[GW (G₀W₀@PBE)] Al2Ga2AsP3 (Fmm2): calculated band gap = 1.95 eV
[mBJ] Zn5SSe4 (Cm), neutral Se vacancy (site 1 of 4), 30-atom cell: calculated widest gap in the density of states around EF = 2.235 eV, calculated E_LUMO − E_HOMO = 2.235 eV [expt.: ZnS0.2Se0.8 (P63mc): band gap = 2.84 eV (nanostructure, UV-vis absorption edge)]
[DFT (PBE)] AlSb (P1), neutral vacant Sb site (site 5 of 5), 30-atom cell: density of states within about 0.4 eV of the Fermi energy = 0.418 states/eV per atom
[DFT-LDA] ZrSnF6 (P2/c), free-standing 2D crystal, 1 layer: CBM depth below vacuum = 2.23 eV
[vdW-DF2] umangite (Cu3Se2): density of states within about 0.2 eV of the Fermi energy = 0.828 states/eV per atom
[DFT (PBEsol)] HP3-SiS2: calculated widest gap in the density of states around EF = 2.900 eV, calculated E_LUMO − E_HOMO = 2.900 eV
[GFN1-xTB (tight binding)] zinc-blende AlP (F-43m): atomic volume = 21.5 Å^3/atom
[r²SCAN+D3(BJ)] Al3GaMg2O8 (Cm): calculated widest gap in the density of states around EF = 4.156 eV, calculated E_LUMO − E_HOMO = 4.156 eV
[rev-vdW-DF2] SnCdS2 (R3m), free-standing 2D crystal, 2 layers (remark: doubtful): CBM depth below vacuum = 5.76 eV
[rev-vdW-DF2] ZrTiGe2Si2 (F222), (110) surface, 4.4 Å film: density of states within about 0.2 eV of the Fermi energy = 0.528 states/eV per atom
[HSE06@PBE] (100) Pb2Si3C5 surface (C2), 7.5 Å film: calculated Eg^dir = 0.883 eV
[DFT (PBE)] Cu3InO2 (R-3m): elastic modulus C44 = 4.70 GPa
[DFT (PBEsol)] PaYO4 (I4_1/amd): ΔEf = -3.80 eV per atom
[DFT-LDA] C (R-3m), sheet, 2 layers (remark: doubtful): WF = 4.49 eV [expt.: C (graphene): work function = 4.5 eV (monolayer, undoped)]
[PBE+D4] (010) In2Ga2Sr surface (Imm2), 9.8 Å film: density of states within about 0.2 eV of the Fermi energy = 0.424 states/eV per atom
[DFT (PBE)] BiLi5 (R32): density of states within about 0.2 eV of the Fermi energy = 0.397 states/eV per atom, elastic modulus C11 = 16.85 GPa, elastic modulus C12 = 34.42 GPa, elastic modulus C13 = 9.43 GPa, elastic modulus C33 = 44.03 GPa, elastic modulus C44 = 10.62 GPa
[PBE+D3(BJ)] ordered TaSe1.5S0.5 (P3m1): atomic volume = 20.4 Å^3/atom
[r2SCAN meta-GGA] ordered Mg0.4Zn0.6Te (Cm), Ag-for-Zn substitution (site 3 of 3), 1 in 9 (remark: doubtful): net μ_spin per cell = 0.333 μ_B, max. atomic spin moment ms = 0.034 μ_B
[r2SCAN meta-GGA] Pd2Pt2Se4Te3S, free-standing 2D crystal (remark: doubtful): IP = 5.33 eV
[vdW-DF2] (100) matlockite-type SrFCl surface, 4.2 Å film: CBM depth below vacuum = 2.10 eV
[HSE06 hybrid DFT] c-Si: calculated widest gap in the density of states around EF = 1.282 eV, calculated E_LUMO − E_HOMO = 1.282 eV [expt.: band gap = 1.1 eV (crystalline)]
[DFT (PBEsol)] (11-20) W2Ta2CN3 surface (P3m1), 5.8 Å film: density of states within about 0.2 eV of the Fermi energy = 0.544 states/eV per atom
[r²SCAN+rVV10] ZrHfS2Se2 (P-3m1), As substituting for S, 1 in 8 (remark: doubtful): net μ_spin per cell = 0.382 μ_B, max. atomic spin moment ms = 0.056 μ_B
[r2SCAN meta-GGA] C54 TiSi2 (Fddd), Mn substituting for Ti, 1 in 12 (remark: doubtful: it includes the strain energy of another functional's geometry): substitutional energy = 1.60 eV